{"formula": "strontium calcium molybdenum oxide SrCaMoO5", "sg": "P1", "xc": "HSE06", "calculated lowest direct bandgap [eV]": 4.465}
{"formula": "Ag3AsO4", "sg": "R3c", "case": "uniaxial strain ∥ [11-20]: +1%", "xc": "GGA-PBEsol", "remark": "doubtful: the gap is so narrow that the bands may be crossed or inverted", "calculated lowest direct bandgap [eV]": 0.191, "measured": "unstrained Ag3AsO4 (P-43n): band gap = 1.6 eV (powder)"}
{"formula": "Sn2As2Te5", "sg": "P-3m1", "xc": "r2SCANh", "remark": "doubtful", "calculated lowest direct bandgap [eV]": 0.439}
{"formula": "SiO2", "sg": "Cc", "case": "[010], [001] shear strain component = +1.5%", "xc": "DD-RSH-CAM", "calculated lowest direct bandgap [eV]": 10.88, "measured": "unstrained SiO2 (P42/mnm): optical gap = 8.75 eV (single crystal, 290 K, optical absorption threshold)"}
{"formula": "cubic KTaO3", "xc": "HSE06", "calculated lowest direct bandgap [eV]": 4.160, "Hill shear modulus [GPa]": 137.7, "Hill-averaged Young's modulus [GPa]": 339.9, "elastic stiffness constant C11 [GPa]": 469.3, "elastic stiffness constant C12 [GPa]": 85.62, "elastic stiffness constant C44 [GPa]": 110.0, "measured": "smallest direct gap = 4.35 eV (single crystal, spectroscopic ellipsometry), shear modulus = 124 GPa, Young's modulus = 316 GPa, C11 = 434.4 GPa (cubic perovskite, single crystal, Brillouin scattering), C12 = 103 GPa (cubic, single crystal, 298 K), C44 = 107.1 GPa"}
{"formula": "C10H5Cl2NO2", "sg": "P-1", "xc": "r2SCAN-L", "calculated lowest direct bandgap [eV]": 2.932}
{"formula": "C5H10N2O5", "sg": "C2/c", "case": "under 1.5 GPa", "xc": "HSE06+D3(BJ)", "calculated lowest direct bandgap [eV]": 6.353}
{"formula": "chalcopyrite ZnGeP2", "sg": "I-42d", "case": "+3% uniaxial strain along [110]", "xc": "r²SCAN", "calculated lowest direct bandgap [eV]": 1.319, "measured": "unstrained ZnGeP2 (chalcopyrite, I-42d): smallest direct gap = 2.37 eV (298 K)"}